DFT results

[GGA-PBEsol] CoCu2Al8 (C2/m), (001) surface, 14.9 Å film: workfunction = 4.22 eV
[GGA-PBEsol] IrCo4(001) surface (No. 139), 8.5 Å thick: workfunction = 4.53 eV
[HSE] TaNbIn(100) surface (No. 107), 8.7 Å thick: workfunction = 3.70 eV
[r²SCAN] LiNi2Si, (110) film, about 10 Å thick: workfunction = 4.02 eV
[BEEF-vdW] Y2Ni2Sn, thin film exposing the (100) face, film thickness ~7 Å, plane indexed on the ordered lattice, Ir replacing the outermost Ni atoms: workfunction = 3.34 eV
[r²SCAN] Zr5Zn4Ga(110) surface (No. 123), 8.7 Å thick: workfunction = 3.88 eV
[GGA-PBEsol] BaScAu(100) surface (No. 129), 12.0 Å thick: workfunction = 2.64 eV
[HSE] LaNi3Zn2, thin film exposing the (110) face, film thickness ~12 Å, plane indexed on the ordered lattice, Co replacing the outermost Ni atoms (remark: doubtful): workfunction = 3.50 eV
[HISS] alpha-FeSi2(110) surface, 7.6 Å thick: workfunction = 4.91 eV [experimental value: FeSi2 (Cmce): work function 4.7 eV (film, ultraviolet photoelectron spectroscopy)]
[HSE] ScPdAuAg(100) surface (No. 119), 8.0 Å thick: workfunction = 4.09 eV
[SG4] SrRhBi(010) surface (No. 11), 9.0 Å thick: workfunction = 3.74 eV
[r²SCAN] CuAl5(101) surface (No. 123), 13.6 Å thick: workfunction = 4.02 eV
[MS-B86bl] Fe2RhAu(100) surface (No. 139), 5.7 Å thick: workfunction = 4.63 eV
[HISS] Ta3W, thin film exposing the (110) face, ~9 Å thick, outermost W replaced by Mo: workfunction = 4.90 eV
[DFT-LDA] Rh4Co(001) surface (No. 12), 5.6 Å thick: workfunction = 5.00 eV
[optB88-vdW] ScPdIn2, thin film exposing the (001) face, film thickness ~11 Å, plane indexed on the ordered lattice, Sn replacing the outermost In atoms: workfunction = 4.34 eV
[GGA-PBEsol] Ta5Nb2Ni6, thin film exposing the (10-11) face, thickness t ≈ 8 Å (ordered-cell indices): workfunction = 4.37 eV
[GGA-PBEsol] InGaSTe, gallium-site cobalt in a sheet, 1-in-9 replacement (remark: doubtful): workfunction = 5.17 eV
[r²SCAN] Ca2PtAu(010) surface (No. 11), 4.4 Å thick: workfunction = 3.08 eV
[HSE] Y2PdGe2 (P4/mbm), (100) surface, 10.1 Å film: workfunction = 3.18 eV
[SOGGA] Sc4RuAg3(110) surface (No. 123), 11.5 Å thick: workfunction = 3.67 eV
[GGA-PBEsol] AuCu2Zn, thin film exposing the (110) face, ~9 Å thick ({101} of the parent tetragonal lattice), outermost Au replaced by Hg (remark: doubtful): workfunction = 4.74 eV
[r²SCAN] RuPd5GeSi2(110) surface (No. 38), 5.2 Å thick: workfunction = 4.55 eV
[r²SCAN] Sc3GeS2(11-20) surface (No. 164), 5.6 Å thick: workfunction = 3.73 eV